Calculations on IrSbP in P21/c with GGA-PBEsol (remark: doubtful) yield a hole effective mass (harmonic mean over directions) of 0.428 m_e.
Calculations on hexagonal CeAuGe in P63mc (-2.4% equibiaxial strain in (11-20)) with GGA-PBEsol yield a cell length a of 4.346 angstrom, a lattice parameter c of 7.594 angstrom, a theoretical density of 10.72 g/cm3, an average nearest-neighbour interatomic distance of 2.703 angstrom, a minimum first-shell coordination distance d_min of Au of 2.535 angstrom and a longest Au bond length in the first coordination shell of 2.577 angstrom. Measurements on unstrained CeAuGe (P63mc) find a = 4.46, c = 7.936 Å (diffraction).
Calculations on LaFeO3 in Imma with GGA-PBEsol yield an incompressibility of 173 GPa. Experimentally, LaFeO3 (Pnma) has a bulk modulus of 170 GPa (powder, 290 K, high-pressure neutron diffraction to 5.5 GPa).
Calculations on Y2Hf2Ir3 in R-3m with r²SCAN yield an E_f of -1.02 eV atom⁻¹.
Calculations on tetragonal Hf2Ir2Zn in P4/mbm with GGA-PBEsol yield a density of states N(E) averaged over approximately EF ± 0.2 eV of 0.720 states/eV per atom.
With r²SCAN, we obtain for trigonal Ga4AlBAs6 in P3m1 an E_f of -0.32 eV atom⁻¹.
With PET-OMat-S (machine-learned potential), we obtain for orthorhombic FeVO4 in Cmmm a volume per atom of 10.5 Å3/atom. Measurements on FeVO4 (Cmcm) find a volume of 11.86 Å³/atom (diffraction).
With GGA-PBEsol, we obtain for rhombohedral CsTaCl6 in R-3 a calculated smallest direct gap of 2.759 eV.
Calculations on Ru2PtAl3 in Cmmm with LDA yield a calculated energy band gap of 0.00 eV.
Calculations on monoclinic Hg3AsI3 in Pm with mBJ yield an average electron effective mass of 0.12 m_e.
Calculations on CdSnAs2 in Pmn21 with MS-PBEl yield a density of states N(E) averaged over approximately EF ± 0.4 eV of 0.088 states/eV per atom.
With EAM (force field), we obtain for FeCo2Ni in I4/mmm an elastic constant C44 of 108.1 GPa, a Voigt-Reuss-Hill Poisson ratio ν_VRH of 0.344, a polycrystalline P-wave velocity of 5.240 km/s, an isotropic aggregate VS of 2.553 km/s and an elastic Debye temperature θD of 381.8 K.
With GGA-PBEsol, we obtain for tetragonal HfTi4N5 in I4/mmm an elastic constant C33 of 590.4 GPa, an elastic constant C44 of 157.3 GPa, a Voigt-Reuss-Hill Poisson ratio ν_VRH of 0.233, a polycrystalline P-wave velocity of 8.509 km/s, an isotropic aggregate VS of 5.023 km/s and an elastic Debye temperature θD of 774.2 K.
With HSE, we obtain for trigonal In5GaSb5As in P3m1 a calculated energy band gap of 0.00 eV.
Calculations on orthorhombic La2InTe in Cmcm with r²SCAN yield a volume per atom of 33.8 Å3/atom.
Calculations on monoclinic Ti2VMoC4 in C2/m with r²SCAN yield a density of states N(E) averaged over approximately EF ± 0.2 eV of 0.388 states/eV per atom, a Hill shear modulus of 216.3 GPa, a VRH Young's modulus of 523.3 GPa, a Voigt-Reuss-Hill Poisson ratio ν_VRH of 0.209, a polycrystalline P-wave velocity of 9.794 km/s and an isotropic aggregate VS of 5.938 km/s.
With LAK, we obtain for tetragonal ScIrRu2 in P4/mmm a density of states N(E) averaged over approximately EF ± 0.2 eV of 1.089 states/eV per atom and a Fermi-surface average of vF of 4.132 10⁵ m/s.
Calculations on cubic TaInF3 in Pm-3m with MACE-MPA-0 (machine-learned potential) yield a Hill shear modulus of 13.49 GPa, a VRH Young's modulus of 38.84 GPa, an elastic constant C11 of 194.0 GPa, an elastic constant C12 of 63.51 GPa, an elastic constant C44 of 0.39 GPa and a maximum phonon frequency at Γ (simulation cell) of 466.7 cm-1.
Calculations on tetragonal LiCa2RuO6 in I4/m with SevenNet-0 (machine-learned potential) yield a frequency of the lowest Γ-point optical mode (negative values denote imaginary frequencies) of -70.05 cm-1.
With GW (G0W0 from LDA), we obtain for orthorhombic InAlPAs in Pmm2 (uniaxial strain ε = +1.5% along [001]) a calculated smallest direct gap of 1.424 eV.
Calculations on Ca2Pt2In in Immm with HISS+SOC yield a volume per atom of 22.6 Å3/atom.
With WC, we obtain for tetragonal Cr5Re2 in I4/mmm a density of states N(E) averaged over approximately EF ± 0.2 eV of 0.950 states/eV per atom.
Calculations on SrAu2GeS4 in I222 with r²SCAN yield a volume per atom of 24.4 Å3/atom.
With HSE06+D3, we obtain for C6Al2Cl10N2S4 in P-1 (at 1 GPa) a calculated energy band gap of 1.51 eV.